## RaThTi2O6 (space group P2_1)
r2SCAN+U results
density: 8.11 g cm⁻³
decomposition energy ΔEd (compound minus competing phases): 29 meV atom⁻¹

## KCr2F6 (space group P2_1/c)
HSE06 results
calculated minimum direct energy gap: 2.98 eV
density: 3.27 g cm⁻³

## ZrPdSb (space group Pnma)
r2SCAN results
bulk elastic modulus: 139 GPa

## tetralithium orthosilicate (Li4SiO4) (space group Cmcm)
HSE06 results
net magnetization: 0.00 μB per atom

## KPdS2 (space group P2/m)
HSE06 results
calculated band gap: 2.21 eV

## Li2AlMoO4 (space group P2/c)
r2SCAN+U results
density: 4.56 g cm⁻³
decomposition energy ΔEd (compound minus competing phases): 14 meV atom⁻¹

## Mn4AsBr5 (space group I-4)
r2SCAN+U+rVV10 results
net magnetization: 0.00 μB per atom

## NaCl-type tin(II) sulfide
PBE results
formation enthalpy: -0.41 eV per atom
experiment: SnS (Pnma): formation enthalpy -100 kJ/mol (298 K)

## LiYTe2 (space group P-3m1)
HSE06 results
calculated minimum direct energy gap: 2.52 eV

## FeRuO3F2 (space group Amm2)
r2SCAN results
calculated band gap: 0.00 eV

## iridium monoboride (IrB) (space group P-6m2)
PBE results
atomic volume: 10.9 Å^3/atom

## Mn6Pd6Ge5 (space group P-62m)
PBE results
site magnetic moment (max.): 3.55 μ_B
volume magnetization μ0M: 0.98 T
Fermi-level spin polarization magnitude: 38 %
magnetic energy difference ΔE = E_other − EFM (lowest-energy other order): 43 meV per magnetic atom

## LiLaSbH (space group P-6m2)
PBE results
formation enthalpy: -0.91 eV per atom

## MgCd3S4 (space group Pmn21)
r2SCAN results
net magnetization: 0.00 μB per atom

## LaNi2H7 (space group Amm2)
r2SCAN results
atomic volume: 7.8 Å^3/atom

## Cr2SbAsO6 (space group R3)
PBE+U+D3 results
pressure coefficient of the mean refractive index: 45.58 10⁻³ per GPa
stress-optical constant C_max: 51.6 per TPa
maximum acousto-optic figure of merit M2 for longitudinal waves: 162.76 10⁻¹⁵ s³/kg
largest Brillouin scattering figure of merit n⁷p²/ρv: 1364.3 10⁻⁹ m² s/kg

## LaMn4Al8 (space group I4/mmm)
r2SCAN results
calculated band gap: 0.00 eV

## Li3Mn2NiP3 (space group P4/nmm)
r2SCAN results
density: 3.38 g cm⁻³
cohesive energy of the solid: 3.58 eV per atom
Fermi-level density of states: 0.164 per eV per atom

## La2Ni6Be11 (space group R-3m)
r2SCAN results
formation enthalpy: -0.21 eV per atom

## RbSc2Cl6 (space group Fd-3m)
r2SCAN results
atomic volume: 32.2 Å^3/atom

## Hf2Zr3N6 (space group C2/m), compare: mixture
PBEsol against the same mixture results
ΔE vs. competing-phase mixture (PBEsol): 28 meV atom⁻¹

## B2O2NH (space group P21)
HSE06 results
net magnetization: 0.00 μB per atom

## Be3ZrS4 (space group P3m1)
r2SCAN results
G-modulus: 63 GPa
Young's modulus E: 158 GPa

## Cs2CdCrCl6 (space group P4_2/mnm)
PBE results
atomic volume: 29.3 Å^3/atom

## RbNi4O8 (space group C2/m)
r2SCAN+rVV10 results
atomic volume: 13.9 Å^3/atom

## Pt2AlBr7 (space group P-1)
r2SCAN+D4 results
calculated minimum direct energy gap: 1.47 eV

## Na2ZnSiTe4 (space group Pc)
HSEsol results
net magnetization: 0.00 μB per atom

## HoRh2Si2 (space group I4/mmm)
r2SCAN results
density: 8.81 g cm⁻³
decomposition energy ΔEd (compound minus competing phases): -102 meV atom⁻¹
Fermi-level density of states: 0.43 per eV per atom

## sodium hydroxide (NaOH) (space group Pbcm)
r2SCAN+rVV10 results
atomic volume: 9.3 Å^3/atom
experiment: NaOH (P21/m): volume 10.98 Å³/atom (diffraction)

## LuRu2B2 (space group Fddd)
r2SCAN results
density: 9.53 g cm⁻³
cohesive energy of the solid: 6.44 eV per atom
Fermi-level density of states: 0.24 per eV per atom

## PbBeF4 (space group P-3m1)
HSE06+D3 results
calculated band gap: 6.30 eV

## ZnNi2F6 (space group P4_2/mnm)
r2SCAN results
density: 4.89 g cm⁻³
decomposition energy ΔEd (compound minus competing phases): 2 meV atom⁻¹
cohesive energy of the solid: 4.15 eV per atom